DFT results

According to PET-OMat-S (machine-learned potential), Mg3NH3 [#221] (remark: without LO-TO splitting) has a maximum zone-center phonon frequency (no LO-TO splitting) of 1002 cm^-1.
According to DFT (PBE), a sheet of yttrium iodide (YI3) (on the lattice of SbI3) (remark: without LO-TO splitting) has a maximum zone-center phonon frequency (no LO-TO splitting) of 200 cm^-1.
At the DFT (PBE) level, GaAlP2 [P3m1] (+0.8% uniaxial strain along [0001]) (remark: without LO-TO splitting) shows a maximum zone-center phonon frequency (no LO-TO splitting) of 424 cm^-1.
At the MACE-MPA-0 (machine-learned potential) level, Ni6CoFe [#123] (remark: without LO-TO splitting) shows a maximum zone-center phonon frequency (no LO-TO splitting) of 264 cm^-1.
According to DFT-LDA, B2 RuAl [Pm-3m] (remark: without LO-TO splitting) has a maximum zone-center phonon frequency (no LO-TO splitting) of 327 cm^-1.
At the revPBE level, B2 rhodium aluminide (remark: without LO-TO splitting) shows a maximum zone-center phonon frequency (no LO-TO splitting) of 277 cm^-1.
According to PET-OMat-S (machine-learned potential), Ni2W [#139] (remark: without LO-TO splitting) has a maximum zone-center phonon frequency (no LO-TO splitting) of 261 cm^-1.
According to DFT (PBEsol), wurtzite gallium nitride (-1.5% biaxial strain in the (0001) plane) (remark: without LO-TO splitting) has a maximum zone-center phonon frequency (no LO-TO splitting) of 691 cm^-1. In the lab, unstrained GaN (P63mc) shows a highest zone-centre phonon of 692 cm⁻¹ (300 K, inelastic x-ray scattering).
At the DFT (PBE) level, hexagonal zinc sulfide (+1% uniaxial strain along [0001], other dimensions held) (remark: without LO-TO splitting) shows a maximum zone-center phonon frequency (no LO-TO splitting) of 315 cm^-1. As measured, unstrained ZnS (F-43m) has a highest zone-centre phonon of 278 cm⁻¹ (at 16 K, by Raman scattering).
According to PET-OMAD-S+D3(BJ) (machine-learned potential), Ga4TeSeS2 [#156] (+2% uniaxial strain along [1-100]) (remark: without LO-TO splitting) has a maximum zone-center phonon frequency (no LO-TO splitting) of 331 cm^-1.
According to MACE-MPA-0 (machine-learned potential), Al2GaScO6 [#146] (remark: without LO-TO splitting) has a maximum zone-center phonon frequency (no LO-TO splitting) of 674 cm^-1.
According to DFT (PBE), WSiC2 [P63mc] (+3% biaxial strain in the (0001) plane, other dimensions held) (remark: without LO-TO splitting) has a maximum zone-center phonon frequency (no LO-TO splitting) of 681 cm^-1.
At the PBE+D3(BJ)-ATM level, rutile TiO2 [P42/mnm] (-2.4% uniaxial strain along [001], other dimensions held) (remark: without LO-TO splitting) shows a maximum zone-center phonon frequency (no LO-TO splitting) of 814 cm^-1. Measurements on unstrained TiO2 (rutile, P42/mnm) find a highest zone-centre phonon of 826 cm⁻¹ (B2g, highest Raman-active mode).
At the PBE+D3(BJ) level, zirconium tetrachloride (ZrCl4) [#13] (+2.4% biaxial strain in the (010) plane) (remark: without LO-TO splitting) shows a maximum zone-center phonon frequency (no LO-TO splitting) of 393 cm^-1.
At the PET-MAD-S 1.6 (machine-learned potential) level, MoWS6 [#123] (remark: without LO-TO splitting) shows a maximum zone-center phonon frequency (no LO-TO splitting) of 436 cm^-1.
According to MACE-MPA-0 (machine-learned potential), Nb2SrCaO6 [#25] (remark: without LO-TO splitting) has a maximum zone-center phonon frequency (no LO-TO splitting) of 584 cm^-1.